Calculated properties

## monoclinic Nb3TaAs4 (space group P21/m, monoclinic), at 3 GPa
PET-OMat-S (machine-learned potential) results
volume: 18.2 Å³/atom

## tetragonal Mo4Ta3Hf (space group P4/mmm, tetragonal)
PET-OMat-S (machine-learned potential) results
volume: 17.2 Å³/atom

## Fe6GaTl (space group P4/mmm)
PET-OMat-S (machine-learned potential) results
volume: 13.2 Å³/atom

## Mo2GaC MAX phase (space group P63/mmc), -0.75% uniaxial strain along [11-20]
PET-MAD-S 1.6 (machine-learned potential) results
volume: 13.2 Å³/atom

## rhombohedral ZrHf3S8 (space group R-3m, rhombohedral), +3.6% uniaxial strain along [1-100]
rev-vdW-DF2 results
volume: 23.1 Å³/atom

## rock-salt magnesia
DFT (PBEsol) results
volume: 9.4 Å³/atom
measured: volume 9.34 Å³/atom (diffraction)

## Hf2IrSi2 (space group C2/m), at 2 GPa
DFT (r2SCAN) results
volume: 16.2 Å³/atom

## cubic SnSi2 (space group Fm-3m, cubic)
optB86b-vdW results
volume: 23.5 Å³/atom

## cubic perovskite BaMoO3 (space group Pm-3m)
hybrid DFT (HSE06) results
volume: 12.9 Å³/atom

## orthorhombic AlFe14Mn (space group Cmmm, orthorhombic), +1% uniaxial strain along [001]
DFT (PBEsol) results
volume: 11.0 Å³/atom

## orthorhombic PtSeO4 (space group Cmcm, orthorhombic), at 5 GPa
hybrid DFT (HSE06) results
volume: 11.3 Å³/atom

## tetragonal Bi4Sr4K2RbCs (space group I4mm, tetragonal), +0.8% biaxial strain in the (001) plane
PET-OMAD-S+D3(BJ) (machine-learned potential) results
volume: 43.2 Å³/atom

## trigonal Bi2Pb7 (space group P-31m, trigonal), -2.4% biaxial strain in the (0001) plane
DFT (r2SCAN) results
volume: 30.6 Å³/atom

## orthorhombic GeSc2S4 (space group Cmme, orthorhombic)
DFT (r2SCAN) results
volume: 20.6 Å³/atom

## monoclinic NbAlSc2O7 (space group C2/m, monoclinic), C2/m order with 0% unlike pairs
DFT (r2SCAN) results
volume: 13.3 Å³/atom

## orthorhombic Sc8AsP5Se2 (space group Immm, orthorhombic)
DFT (PBEsol) results
volume: 18.7 Å³/atom

## C15 Cr2Nb (space group Fd-3m, cubic)
DFT (PBEsol) results
volume: 13.5 Å³/atom
measured: volume 14.13 Å³/atom (diffraction)

## orthorhombic InAl (space group Amm2, orthorhombic)
PET-OMAD-S (machine-learned potential) results
volume: 21.4 Å³/atom

## D022 Pt3V (space group I4/mmm, tetragonal), -3% uniaxial strain along [001]
MEAM (force field) results
volume: 14.3 Å³/atom
measured: unstrained Pt3V (I4/mmm): volume 14.58 Å³/atom (diffraction)

## rhombohedral RuMo (space group R-3m, rhombohedral)
PET-OMat-S (machine-learned potential) results
volume: 14.8 Å³/atom

## cubic Ba3SiO (space group Pm-3m, cubic)
LC-ωPBE results
volume: 30.4 Å³/atom

## monoclinic SnCdCu2S3Se (space group Cm, monoclinic), Cm order with 67% unlike pairs
PET-OMAD-S (machine-learned potential) results
volume: 21.5 Å³/atom

## Sn5STe4 (space group R-3m)
GAM results
volume: 34.2 Å³/atom

## C6H12Se2 (space group P-1)
PET-OMAD-S+D3(BJ) (machine-learned potential) results
volume: 9.7 Å³/atom

## cubic Zn4FeLu (space group F-43m, cubic)
PET-OMat-S (machine-learned potential) results
volume: 15.5 Å³/atom

## α-YSF (space group P4/nmm)
DFT (PBEsol) results
volume: 15.8 Å³/atom
measured: YSF (P63/mmc): volume 19.75 Å³/atom (diffraction)

## monoclinic InAlW2S8 (space group C2/m, monoclinic), C2/m order with 100% unlike pairs
DFT (PBEsol) results
volume: 19.1 Å³/atom

## hexagonal InNiY (space group P-62m, hexagonal), +1% biaxial strain in the (10-10) plane
DFT (r2SCAN) results
volume: 20.2 Å³/atom

## monoclinic In4CuCo2 (space group C2/m, monoclinic)
DFT (r2SCAN) results
volume: 18.2 Å³/atom

## MgLaPd (space group C2/m), at 2 GPa
DFT (PBEsol) results
volume: 23.3 Å³/atom

## tetragonal CdSiP2 (cadmium silicon phosphide) (space group I-42d, tetragonal), -0.75% biaxial strain in the (001) plane
DFT (r2SCAN) results
volume: 21.1 Å³/atom

## trigonal W3TaS7Te (space group P3m1, trigonal)
rVV10 results
volume: 19.8 Å³/atom